Simulation summary

With r2SCAN, we obtain for Li2MgHfO4 (I-4m2) a cell volume per atom of 9.8 A^3/atom.
Calculations on NH$_{2}$S$_{2}$Cl$_{3}$ (P1, No. 1) with r²SCAN+D4 yield a cell volume per atom of 21.2 A^3/atom.
With PBE, we obtain for SrBeN$_{3}$ (P4/mbm, No. 127) a cell volume per atom of 13.5 A^3/atom.
Calculations on BaLaCuSe$_{3}$ (Cmcm, No. 63) with r2SCAN yield a cell volume per atom of 28.1 A^3/atom.
With r²SCAN+U, we obtain for Ba$_{2}$VWO$_{6}$ (R$\bar{3}$m, No. 166) a cell volume per atom of 13.9 A^3/atom.
With r²SCANh, we obtain for Li$_{7}$SiSb (P3m1, No. 156) a cell volume per atom of 16.1 A^3/atom.
With r²SCAN+rVV10, we obtain for WMoTe$_{4}$ (P$\bar{6}$m2, No. 187) a cell volume per atom of 25.8 A^3/atom.
Calculations on Rb$_{2}$Sn$_{2}$O$_{3}$ (R$\bar{3}$m, No. 166) with r²SCAN+rVV10 yield a cell volume per atom of 22.6 A^3/atom. Measurements on it find a volume of 23.07 Å³/atom (diffraction).
Calculations on CsLuHf$_{2}$O$_{6}$ (P$\bar{3}$m1, No. 164) with HSEsol yield a cell volume per atom of 13.4 A^3/atom.
Calculations on NiCoFeO$_{4}$ (P4$_{1}$22, No. 91) with r²SCAN+U yield a cell volume per atom of 10.2 A^3/atom.
With r²SCAN+rVV10, we obtain for Tl$_{2}$PS$_{3}$ (P$\bar{1}$, No. 2) a cell volume per atom of 26.9 A^3/atom. Experiment gives Tl2PS3 (Pbca) a volume of 25.91 Å³/atom (diffraction).
Calculations on CuMn$_{4}$O$_{8}$ (Cm, No. 8) with r2SCAN yield a cell volume per atom of 10.2 A^3/atom.
Calculations on V$_{2}$O$_{3}$F$_{4}$ (P$\bar{1}$, No. 2) with r²SCAN+U yield a cell volume per atom of 12.5 A^3/atom.
With PBE, we obtain for Ba$_{5}$Bi$_{3}$Br (P6$_{3}$/mcm, No. 193) a cell volume per atom of 41.5 A^3/atom.
Calculations on barium magnesium carbonate (BaMg(CO$_{3}$)$_{2}$) (P2$_{1}$/m, No. 11) with r2SCAN yield a cell volume per atom of 11.9 A^3/atom. Experimentally, BaMg(CO3)2 (R32) has a volume of 12.21 Å³/atom (diffraction).
With r2SCAN, we obtain for Ru2TiSb (I4/mmm) a cell volume per atom of 15.4 A^3/atom.
With r2SCAN, we obtain for Ag2NiO2 (P-31m) a cell volume per atom of 12.5 A^3/atom. In the lab, Ag2NiO2 (R-3m) shows a volume of 11.82 Å³/atom (diffraction).
Calculations on Th$_{2}$Co$_{12}$Ni$_{5}$ (R$\bar{3}$m, No. 166) with r2SCAN yield a cell volume per atom of 13.0 A^3/atom.
With HSE06, we obtain for Bi(OH)2F (No. 11) a cell volume per atom of 10.8 A^3/atom.
Calculations on FeAu(CN)3 (Aem2) with r2SCAN yield a cell volume per atom of 18.3 A^3/atom.
With HSE06+D3, we obtain for PbMg2I6 (P-31m) a cell volume per atom of 35.6 A^3/atom.
With r2SCAN, we obtain for Sr$_{4}$CrOsTc$_{2}$O$_{12}$ (P$\bar{1}$, No. 2) a cell volume per atom of 12.1 A^3/atom.
With PBE, we obtain for Mn$_{2}$OsPdSb$_{2}$ (P$\bar{4}$m2, No. 115) a cell volume per atom of 19.4 A^3/atom.
With r2SCAN, we obtain for tetrapalladium sulfide (Pd$_{4}$S) (P$\bar{4}$2$_{1}$c, No. 114) a cell volume per atom of 14.9 A^3/atom.